Formula; Space group; System; measured; Theory; Remark; V/N [Å³ per atom]
NbW; No. 67; -; -; r2SCAN; -; 17
ZnV2O6; No. 5; under biaxial strain of +1.5% in the (100) plane; -; PET-OMat-S (machine-learned potential); -; 15
MoSi2-type Ti2Pd; -; uniaxial strain ∥ [100]: -0.75%; unstrained Ti2Pd (I4/mmm): volume = 16.00 Å³/atom (diffraction); HSE06; -; 16
rock-salt NaBr; Fm-3m; at 3 GPa; NaBr (Fm-3m) at ambient pressure: volume = 26.65 Å³/atom (305 K, diffraction); LDA; -; 22
MnFe2Ni; No. 139; under biaxial strain of +1% in the (001) plane; -; PBEsol; doubtful; 11
Al2B; No. 164; -; -; LDA; -; 14
TaNiCuZn; No. 216; -; -; r2SCAN+rVV10; -; 13
Nb3Cr; No. 123; -; -; SevenNet-l3i5 (machine-learned potential); -; 17
K3RbBeP2; No. 160; -; -; SevenNet-l3i5+D3(BJ) (machine-learned potential); -; 31
Mg2IrPtCu4; No. 139; -; -; PBEsol; -; 13
InSnSb2; No. 166; -; -; LAK; -; 31
Hg2Zn3Se4Te; No. 160; under biaxial strain of +0.5% in the (0001) plane; -; Stillinger-Weber (force field); -; 26
GaB4As5; No. 8; -; -; PET-MAD-S 1.6 (machine-learned potential); -; 15
3R-MoTe2; -; at 1.5 GPa; MoTe2 (P63/mmc) at ambient pressure: volume = 24.96 Å³/atom (diffraction); rev-vdW-DF2; -; 25
SrAgBi; No. 186; -; SrAgBi (P63/mmc): volume = 29.10 Å³/atom (diffraction); PBEsol; -; 28
WCu4; I4/mmm; -; -; MACE-MPA-0 (machine-learned potential); -; 13
Ni2CuZn5; No. 139; -; -; r2SCAN; -; 12
Sn3Pb3Si4Ge2; No. 8; -; -; MACE-MPA-0 (machine-learned potential); -; 29
RbCaH2F; No. 123; -; -; PBEsol; -; 18
8H-SiC; -; under biaxial strain of +0.5% in the (0001) plane; unstrained SiC (8-layer polytype, P63mc): volume = 10.34 Å³/atom (diffraction); Tersoff (force field); -; 10
ZrTiAs2; P-3m1; -; -; PET-OMat-S (machine-learned potential); -; 19
B2 VRu; No. 221; under biaxial strain of +1% in the (110) plane; unstrained VRu (Pm-3m): volume = 13.50 Å³/atom (diffraction); rev-vdW-DF2; -; 13
NaSbF6; No. 148; -; NaSbF6 (Fm-3m): volume = 17.13 Å³/atom (diffraction); PBEsol+D3(BJ); -; 14
MAX-phase Mo2GaC; -; under biaxial strain of -1% in the (0001) plane; -; HSE06; -; 13